DFT results

With WC, we obtain for dibarium silicate in No. 11 (remark: doubtful: it includes the strain energy of another functional's geometry) an enthalpy of formation of -2.99 eV/atom. As measured, Ba2SiO4 (Pnma) has a formation enthalpy of -3.383 eV/atom (298 K).

With TPSS, we obtain for NbMoSi in No. 46 (remark: doubtful: it includes the strain energy of another functional's geometry) an enthalpy of formation of -0.50 eV/atom.

Calculations on EuIr2Ge2 in I4/mmm with MACE-MPA-0 (machine-learned potential) yield an enthalpy of formation of -0.71 eV/atom.

Calculations on HfTaGe in No. 46 with r²SCAN-L yield an enthalpy of formation of -0.45 eV/atom.

Calculations on Ta2WMoAs4 in No. 38 with PET-OMat-S (machine-learned potential) yield an enthalpy of formation of -0.26 eV/atom.

With r²SCAN+SOC, we obtain for Zr5Te in No. 12 (remark: doubtful: it includes the strain energy of another functional's geometry) an enthalpy of formation of -0.26 eV/atom.

Calculations on Mg4Sc4CoNi in Cmmm with SOGGA11 yield an enthalpy of formation of -0.22 eV/atom.

Calculations on calcium fluorotitanate in No. 225 with PET-MAD-S 1.6+D3(BJ) (machine-learned potential) yield an enthalpy of formation of -3.93 eV/atom.

With HSE06 hybrid DFT, we obtain for Hf3RuN4 in No. 65 (remark: doubtful: the cell's symmetry or starting geometry may have kept it from a lower structure) an enthalpy of formation of -1.20 eV/atom.

With MACE-MPA-0 (machine-learned potential), we obtain for strontium orthoplumbate in No. 55 an enthalpy of formation of -2.22 eV/atom. Experimentally, it has a formation enthalpy of -1565 kJ/mol (powder, 298.15 K, isoperibol solution calorimetry in 6M HCl).

Calculations on ordered Mg0.5Zn0.5S in No. 141 with DFT-LDA (remark: doubtful: it includes the strain energy of another functional's geometry) yield an enthalpy of formation of -1.16 eV/atom.

With PET-MAD-S 1.6 (machine-learned potential), we obtain for W3MoGeSi7 in No. 99 an enthalpy of formation of -0.29 eV/atom.

With DFT (PBEsol), we obtain for MgLa4Al in No. 123 an enthalpy of formation of -0.12 eV/atom.

With AM05, we obtain for Zn3S2Se in No. 31 (remark: doubtful: it includes the strain energy of another functional's geometry) an enthalpy of formation of -0.72 eV/atom.

With r²SCAN+SOC, we obtain for Cs2AcLaSe4 in P2/m an enthalpy of formation of -2.10 eV/atom.

With r²SCAN+D3(BJ)-ATM, we obtain for Sr6Ag3Al2Sn in No. 5 an enthalpy of formation of -0.30 eV/atom.

Calculations on Al2ZnGeN4 in No. 82 with DFT (PBEsol) yield an enthalpy of formation of -0.87 eV/atom.

Calculations on HfTe2 in P63mc with rVV10 yield an enthalpy of formation of -0.75 eV/atom.

With PET-OMat-S (machine-learned potential), we obtain for Ca3SSe2 in No. 71 an enthalpy of formation of -2.06 eV/atom.

Calculations on In7As2Sb5 in R3m with DFT (PBEsol) yield an enthalpy of formation of -0.09 eV/atom.

With r²SCAN+D4, we obtain for Cs6OTe2 in P-3m1 an enthalpy of formation of -1.24 eV/atom.

With rev-vdW-DF2, we obtain for LaNiCuGa in No. 160 (remark: doubtful: it includes the strain energy of another functional's geometry) an enthalpy of formation of -0.43 eV/atom.

Calculations on WCo3AlCu in No. 139 with PET-OMat-S (machine-learned potential) yield an enthalpy of formation of -0.11 eV/atom.

With optB88-vdW, we obtain for Ba2MgCdAu4Zn4 in C2/m (remark: doubtful: it includes the strain energy of another functional's geometry) an enthalpy of formation of -0.52 eV/atom.